{"formula": "monoclinic Hf2ZrGeSi2N8", "sg": "C2, #5", "case": "+1% [010] uniaxial strain", "xc": "GGA-PBEsol", "longest Si bond length in the first coordination shell [angstrom]": 1.772, "average lateral strain [%]": -0.359}
{"formula": "rutile-type CaBr2", "sg": "P42/mnm", "xc": "PET-OMAD-S (machine-learned potential)", "remark": "without LO-TO splitting", "highest-frequency Γ mode without LO–TO splitting [cm-1]": 205}
{"formula": "monoclinic Ba2SrTi3O9", "sg": "Pm, #6", "case": "-1.2% (001) biaxial strain", "xc": "B3LYP", "calculated bandgap energy [eV]": 3.7}
{"formula": "cubic LaAlO3", "sg": "Pm-3m, #221", "case": "uniaxial ε_[110] = +2%, ε_⊥ = 0", "xc": "PBE+D4", "harmonic average of the effective mass of holes over crystal directions [mₑ]": 0.871}
{"formula": "cubic BaZrO3", "sg": "Pm-3m, #221", "case": "-0.8% [111] uniaxial strain", "xc": "DFT-LDA", "E_strain [meV/atom]": 0.730, "stress along the uniaxial loading direction (positive for tension) [GPa]": -1.837}
{"formula": "Ag2TaNbO6", "sg": "R-3", "xc": "MACE-MPA-0 (machine-learned potential)", "compression modulus [GPa]": 164}
{"formula": "orthorhombic WMo3S8", "sg": "Imm2, #44", "case": "+1.5% [100] uniaxial strain", "xc": "PBE+D3(BJ)", "remark": "doubtful", "electron band mass [mₑ]": 0.61}
{"formula": "hexagonal K6ZnSe4", "sg": "P63mc, #186", "case": "1.5 GPa", "xc": "PBE+D3(BJ)", "calculated min. direct gap [eV]": 1.791}
{"formula": "orthorhombic MnZnPd2", "sg": "Pmmm, #47", "xc": "GGA-PBE", "crystal density [g/cm^3]": 9.380, "⟨d_NN⟩ [angstrom]": 2.686, "lattice parameter along the a axis [angstrom]": 2.959, "unit-cell parameter b [angstrom]": 3.420, "c lattice constant [angstrom]": 5.827, "average distance from the Zn site to its 12 nearest neighbors [angstrom]": 2.767}
{"formula": "double perovskite Ba2ZnWO6", "case": "-1.2% [110] uniaxial strain", "xc": "GGA-PBEsol", "static dielectric constant ε_0": 30, "expt.": "unstrained Ba2ZnWO6 (Fm-3m): static permittivity 29.1 (ceramic, at 6.8 GHz, sintered at 1330 C)"}
{"formula": "SnZnO2", "sg": "P4mm", "case": "at 1 GPa", "xc": "PBE+D3+U", "remark": "doubtful", "harmonic average of the effective mass of holes over crystal directions [mₑ]": 0.894}
{"formula": "trigonal InBNAs", "sg": "P3m1, #156", "xc": "DFT-LDA", "E_f [eV per atom]": 0.3}
{"formula": "trigonal B2NP", "sg": "P3m1, #156", "xc": "GFN1-xTB (tight binding)", "compression modulus [GPa]": 218}
{"formula": "AlB2-type HfB2", "sg": "P6/mmm, #191", "xc": "r²SCAN", "average volume per atom [Å³ per atom]": 10, "expt.": "volume 9.90 Å³/atom (diffraction)"}
{"formula": "TiAlC2", "sg": "P4/mmm", "xc": "GGA-PBEsol", "E_f [eV per atom]": -0.1}
{"formula": "cubic Pd2AuHg", "sg": "Fm-3m, #225", "xc": "SevenNet-l3i5 (machine-learned potential)", "remark": "without LO-TO splitting", "highest-frequency Γ mode without LO–TO splitting [cm-1]": 143}
{"formula": "orthorhombic CoVSi2", "sg": "Pmmm, #47", "xc": "GGA-PBE", "crystal density [g/cm^3]": 5.836, "⟨d_NN⟩ [angstrom]": 2.486, "lattice parameter along the a axis [angstrom]": 3.276, "unit-cell parameter b [angstrom]": 3.741, "c lattice constant [angstrom]": 3.855, "average distance from the Co site to its 12 nearest neighbors [angstrom]": 2.567}
{"formula": "monoclinic Ge4STe3", "sg": "Pm, #6", "case": "+2% [001] uniaxial strain", "xc": "optB88-vdW", "calculated min. direct gap [eV]": 0.379}
{"formula": "tetragonal BaSrTi2O6", "sg": "P4/mmm, #123", "xc": "r²SCAN", "remark": "doubtful: it includes the strain energy of another functional's geometry", "E_f [eV per atom]": -3.4}
{"formula": "AlCu", "sg": "P4/mmm", "xc": "PET-OMat-S (machine-learned potential)", "remark": "doubtful: it relaxed to a cell whose proportions differ from the given one's by over 8%", "elastic constant C44 [GPa]": 37.79, "Poisson's ratio ν_H in the Hill approximation": 0.346, "polycrystalline longitudinal sound velocity [km/s]": 5.371, "polycrystalline transverse sound velocity [km/s]": 2.608, "elastic-constant Debye temperature T_D [K]": 367.9}
{"formula": "PdAg7", "sg": "Pmm2", "xc": "GGA-PBE", "near-Fermi-level density of states (DOS, window half-width ≈ 0.2 eV) [states/eV per atom]": 0.290}
{"formula": "orthorhombic InLiTe", "sg": "Pnma, #62", "xc": "DFT-LDA", "calculated min. direct gap [eV]": 0.978}
{"formula": "NiAg3", "sg": "Pnnm", "xc": "GGA-PBE", "average volume per atom [Å³ per atom]": 16}
{"formula": "6R-PbI2", "sg": "R-3m, #166", "xc": "r²SCAN+rVV10", "average volume per atom [Å³ per atom]": 43, "expt.": "volume 41.84 Å³/atom (diffraction)"}